DFT results

Within PBEsol, orthorhombic LaYO₃ (Pnma) (+1.2% (001) biaxial strain) (remark: without LO-TO splitting) is found to have a highest optical phonon frequency at Γ of 596 cm⁻¹.
Within HSE06, TiNbP₂ (P3̄m1) (in the unit cell of TiWP₂) is found to have an electronic density of states near the Fermi level (within about 0.2 eV) of 0.458 states/eV per atom and a ⟨vF⟩ of 4.492 10⁵ m/s.
Within r2SCAN, low-pressure Mg₃BN₃ (-0.8% (101̄0) biaxial strain) is found to have a V/N of 12 Å³/atom. When unstrained Mg3BN3 (P63/mmc) is measured, the volume is 12.46 Å³/atom (diffraction).
Within HSE06, Li₃Hf₂ZrSe₆ (P3̄1m) is found to have a formation enthalpy of -1.5 eV per atom.